First-principles data

crystal, symmetry, system, experiment, method, theoretical bandgap [eV]
chalcopyrite copper aluminum disulfide, "I-42d, tetragonal", at the r2SCAN geometry, band gap = 3.5 eV (optical absorption and thermoreflectance), PBE0, 3.9